| Formula | Symmetry | System | Functional | Remark | Result | observed |
|---|---|---|---|---|---|---|
| YbVO4 | I41/amd | - | LAK | - | μ_spin(Yb) 0.97 Bohr magnetons | - |
| Au2Hf | I4/mmm | - | DFT (r2SCAN) | - | formation enthalpy -0.61 eV per atom | - |
| 8H hexagonal perovskite Ta3Ba4LiO12 | - | - | hybrid DFT (HSE06) | - | calculated bandgap energy 4.73 eV | - |
| MoNa3O4Cl | P4/nmm | with r2SCAN cell and atomic positions | r²SCAN with independent particles and HSE06's gap, where absorption reaches 1 per μm | - | calculated optical band gap 6.05 eV | - |
| PdK2Se10 | Pbam | geometry: r2SCAN-rVV10 | G₀W₀@HSE06 | - | calculated direct gap Eg^dir 2.05 eV | - |
| C14 Fe2Nb | - | - | r²SCAN-L | - | unit-cell parameter a 4.786 Å; unit cell dimension c 7.982 Å | a = 4.82, c = 7.87 Å (MgZn2 type, inclusions in sintered Nd-Fe-B magnet) |
| AlTi2C MAX phase | - | - | LAK | - | compression modulus 148 GPa | bulk modulus 139.6 GPa (300 K, resonant ultrasound spectroscopy) |
| CrLiGe2O6 | P21/c | - | B3LYP | - | shear modulus of a randomly oriented polycrystal 63.0 GPa; effective isotropic Young modulus Y 156 GPa; orientation-averaged Poisson's ratio 0.238; elastic modulus C11 197 GPa; elastic modulus C12 78.8 GPa; elastic modulus C13 59.1 GPa | - |
| livingstonite (HgSb4S8) | - | - | DFT-PBE | - | unit-cell parameter a 22.559 Å; b lattice parameter 3.986 Å; unit cell dimension c 30.759 Å; crystallographic angle β 103.99 degrees | - |
| orthorhombic InLaO3 | Pnma | - | DFT-PBEsol | - | calculated direct gap Eg^dir 2.89 eV | - |
| Fe2MgO4 | Imma | - | rev-vdW-DF2 | - | μ_spin(Fe) 3.37 Bohr magnetons | Fe2MgO4 (spinel, Fd-3m): ordered moment 2.48 μB (for Fe, Fe3+ on octahedral B site, 14 mol% Mg on A sites, neutron diffraction) |
| RbSc(SeO3)2 | P63mc | on the r2SCAN structure | mBJ | - | calculated direct gap Eg^dir 5.13 eV | optical gap 4.9 eV (298 K, UV-vis diffuse reflectance) |
| cubic AlSb | - | - | r²SCAN+rVV10 | - | electronic part of the relative permittivity (εel) 10.1 | electronic permittivity 9.88 (cubic) |
| zircon-type CrYO4 | - | - | PBE0 | - | μ_spin(Cr) 0.76 Bohr magnetons | - |
| monoclinic double perovskite NbInSr2O6 | - | - | BLYP | - | unit-cell parameter a 5.825 Å; b lattice parameter 5.895 Å; unit cell dimension c 10.116 Å; crystallographic angle β 125.23 degrees | a = 5.733, b = 5.748 Å (X-ray powder diffraction, on the paper's own axes) |
| alpha-W2LuKO8 | - | - | RPBE | - | formation enthalpy -2.38 eV per atom | - |
| rock-salt ZrC | Fm-3m | - | PBE+D3 | - | calculated bandgap energy 0.00 eV | - |
| NiLuC2 | Amm2 | - | MS2 | - | average volume per atom 11.4 Å3/atom | - |
| TlCl | Pm-3m | - | rev-vdW-DF2 | - | zone-center transverse-optic mode frequency ωTO 55.5 1/cm | zone-centre TO phonon 63 cm⁻¹ (infrared reflectivity oscillator fit) |
| Nb4Ba5O15 | P-3m1 | - | optB86b-vdW | - | unit-cell parameter a 5.800 Å; unit cell dimension c 11.781 Å | a = 5.788, c = 11.778 Å (5H) |
| o-LiBH4 | - | - | DFT (LDA) | - | average volume per atom 7.7 Å3/atom | - |
| SrSeO4 | P21/c | - | revPBE+D3 | - | unit-cell parameter a 6.927 Å; b lattice parameter 7.408 Å; unit cell dimension c 8.733 Å; crystallographic angle β 127.11 degrees | b = 7.34 Å (single crystal, single-crystal X-ray diffraction, on the paper's own axes) |
| vacancy-ordered double perovskite Rb2TeBr6 | Fm-3m | - | HSEsol | - | average volume per atom 34.2 Å3/atom | - |
| ZnDyCsTe3 | Cmcm | geometry: r2SCAN-rVV10 | r²SCAN0 | 4f levels left out | calculated direct gap Eg^dir 2.99 eV | band gap 2.12 eV (orthorhombic, approximate) |